Simulation summary

| Crystal | Space group | System | Theory | Remark | Result | lab value |
|---|---|---|---|---|---|---|
| monoclinic WBa$_{2}$S$_{4}$Cl$_{2}$ | C2 | - | HSE06 hybrid DFT | - | calculated least direct gap 2.92 eV | - |
| (111) face of germanium with arsenic, CN and phosphorus each on a third of the surface sites | - | - | DFT (PBEsol) | counted from the hydrogen-terminated face | added surface stress 2.57 N/m | - |
| orthorhombic Tm$_{3}$B$_{2}$N$_{4}$ | Immm | (110) surface | PET-MAD, on a structure that it relaxed and DFT didn't | - | adsorption energy of N by a learned potential, which relaxed the structure -3.07 eV | - |
| orthorhombic UBeO$_{4}$ | Cmcm | (110) surface | r2SCAN+rVV10 | - | surface energy 0.61 J/m² | - |
| NaAu2 | Fd-3m | - | DFT (PBEsol) | - | magnetic moment 0.00 μB per atom | - |
| Ta2B | Cmcm | - | r2SCAN meta-GGA | - | volume 13.6 Å³ per atom | Ta2B (I4/mcm): volume 13.56 Å³/atom (diffraction) |
| orthorhombic SbO$_{5}$As | P2$_{1}$2$_{1}$2$_{1}$ | - | r2SCAN+rVV10, averaged at 300 K | - | mean hole mass 7.38 mₑ | - |
| monoclinic Pt$_{2}$CsP$_{2}$ | C2/m | (11$\bar{1}$) surface | r2SCAN meta-GGA | - | work function 3.99 eV | - |
| BP, doped with 10^18 cm⁻³ Be and 10^16 cm⁻³ O, grown at 1100 °C with anion share 1 | - | - | VASP (PBEsol) | an upper limit | log10 of the solubility per cm³ 10.00 | - |
| crystal of GaAs with beryllium doping of 10^17 per cm³, thermally annealed at 550 °C following 650 °C growth at anion share 0.8 under hydrogen at 10^−1 bar | - | - | VASP (PBEsol with hybrid band edges) | in holes, at the solubility limit | log10 of the doping limit per cm³ 19.75 | - |
| AcAlSi | P-6m2 | - | DFT (PBEsol) | - | magnetic moment 0.00 μB per atom | - |
| orthorhombic BiNd$_{3}$O$_{4}$Cl$_{4}$ | Pmm2 | - | r2SCAN, with self-interaction removed | - | hole self-trapping energy 0.33 eV | - |
| Gd2Cu3Sn6 | I4mm | - | r2SCAN meta-GGA | - | calculated band gap 0.00 eV | - |
| orthorhombic Ag$_{2}$SbTeO$_{7}$ | Imma | $\mathrm{V_{O}}^{0}$, in the oxygen-rich limit | r2SCAN meta-GGA | - | formation energy 0.40 eV | - |
| Si: silicon with 1 B, 1 P and 1 H added, and 1 Si removed, in charge state +1, structure 32f11f | - | - | r2SCAN meta-GGA | - | energy from the start -1.42 eV | - |
| monoclinic PtLa$_{2}$CaGe$_{2}$ | P2$_{1}$/m | - | r2SCAN meta-GGA | - | volume 26.4 Å³ per atom | - |